Computed values

formula  symmetry  theory  remark  result  lab value
rock-salt LaTe  Fm-3m  r²SCAN  -  single-crystal elastic constant C12 14.8 GPa; single-crystal elastic constant C13 14.8 GPa  -
hexagonal W5B21  P63/m  r²SCAN  in the model cell's axes, which needn't be the real crystal's  single-crystal elastic constant C12 108 GPa; single-crystal elastic constant C13 148 GPa; single-crystal elastic constant C33 560 GPa; single-crystal elastic constant C44 272 GPa  -
tetragonal MoSi2  -  r²SCAN  -  single-crystal elastic constant C12 114 GPa; single-crystal elastic constant C13 93.3 GPa  C12 104.2 GPa, C13 87.5 GPa (C11b, single crystal, 0 K values)